1. MgCdO2 in R-3m: hybrid DFT (HSE06) calculated smallest direct gap 3.385 eV
2. TlCu3S2 in P-3m1, fixed KCu3S2 cell: rVV10 calculated smallest direct gap 0.695 eV
3. MgSnF6 in R-3: hybrid DFT (HSE06) calculated smallest direct gap 7.775 eV
4. TiPtSSe3 in Pm, +1.5% biaxial strain in the (100) plane, other dimensions held: HSE06+D3(BJ) calculated smallest direct gap 0.754 eV, energy relative to the unstrained cell 4.745 meV/atom, mean in-plane stress, positive in tension 2.790 GPa
5. GaB2P2Sb in P3m1: HSEsol calculated smallest direct gap 1.172 eV
6. Sc2S3 in Pbcn: vdW-DF-C09 calculated smallest direct gap 1.373 eV [measured: Sc2S3 (Fddd): band gap = 2.53 eV (powder, diffuse reflection spectroscopy)]
7. GeO in Imm2, at 2 GPa: hybrid DFT (HSE06) calculated smallest direct gap 2.908 eV
8. weberite-type La3TaO7, under uniaxial strain of -1% in the [100] direction: hybrid DFT (HSE06) calculated smallest direct gap 5.129 eV [measured: unstrained La3TaO7 (orthorhombic weberite, Cmcm): band gap = 4.6 eV]
9. ScAsO4 in I41/a: evGW@r²SCAN calculated smallest direct gap 7.606 eV
10. PbCd3Se3Te in Pmm2, biaxially strained by -1.5% in the (010) plane: B3LYP calculated smallest direct gap 2.739 eV
11. ZnAlAsSe in R3m, biaxially strained by -1.5% in the (0001) plane: PBEsol+D3 calculated smallest direct gap 1.452 eV
12. MgY2O4 in Cmce: optB88-vdW calculated smallest direct gap 4.141 eV
13. Li2In2TeSe3 in C2: SCAN+rVV10 calculated smallest direct gap 1.866 eV
14. Ca2Pb3O8 in C2/m, at 10 GPa: vdW-DF-cx calculated smallest direct gap 1.726 eV
15. CdSiPAs in I212121, fixed MgSiPAs cell: r²SCANh calculated smallest direct gap 1.798 eV
16. MgZnGeO4 in Imma: DD-r²SCANH+SOC calculated smallest direct gap 5.585 eV